According to r2SCAN+U, MgFe$_{2}$TeCl$_{4}$ (space group C2) has a formation enthalpy of -1.20 eV atom⁻¹.
According to r²SCAN, tricadmium silicate (Cd$_{3}$SiO$_{5}$) (space group P4/nmm) has a formation enthalpy of -1.89 eV atom⁻¹.
According to HSE, SnIrBr (space group P213) has a calculated band gap E$_{g}$ of 1.84 eV.
At the r²SCAN level, ZrNF (space group P21/c) shows a crystal density of 5.43 g cm⁻³, a decomposition energy (negative if stable) of -100 meV/atom and a cohesive energy (E$_{coh}$) of 6.62 eV atom⁻¹.
According to r²SCAN, TaCrReB$_{6}$ (space group P3m1) (spin-unpolarized) has a bulk modulus B$_{0}$ of 312 GPa.
According to GGA-PBE, fcc cobalt has a V/N of 10.9 Å3/atom. Experiment gives it a volume of 11.13 Å³/atom (291 K, diffraction).
According to r²SCAN, LiZr$_{5}$Ga$_{3}$ (space group R$\bar{3}$c) has a magnetic moment of 0.00 μB/atom.
At the HSE level, Mg$_{2}$RhH$_{5}$ (space group I4mm) shows a calculated E$_{g}$^dir of 2.70 eV.
At the HSE06+D3 level, Mg$_{3}$NiO$_{4}$ (space group Pm$\bar{3}$m) shows a maximum magnetic moment on an individual atom of 1.66 μB, a magnetization of 0.00 T and an energy change from FM to the most stable non-FM ordering of -148 meV per magnetic atom.
At the r2SCAN+rVV10 level, K3Mo2Br9 (space group P63/m) shows a V/N of 30.0 Å3/atom. In the lab, it shows a volume of 30.41 Å³/atom (diffraction).
According to r²SCAN, Rh$_{3}$AgZn$_{4}$ (space group P4/mmm) has an elastic shear modulus of 73.4 GPa and an elastic modulus (E) of 193 GPa.
According to r2SCAN+U, infinite-layer NdNiO$_{2}$ has a formation enthalpy of -2.37 eV atom⁻¹.
At the a learned potential level, Ba$_{3}$Mn$_{2}$O$_{5}$ (space group C2/m) shows a relative energy ΔE of the most stable other search candidate vs. this crystal (both optimised with a machine-learned potential alone) of -157 meV/atom.
According to GGA-PBE, Mn$_{2}$RuP$_{2}$ (space group P4$_{2}$/nmc) has a magnetic moment of 1.02 μB/atom.
At the r²SCAN level, Sc$_{2}$Ni$_{2}$Ge (space group Immm) shows a formation enthalpy of -0.66 eV atom⁻¹.
At the r²SCAN level, CoCuAl$_{2}$ (space group Fm$\bar{3}$m) shows a magnetic moment of 0.00 μB/atom.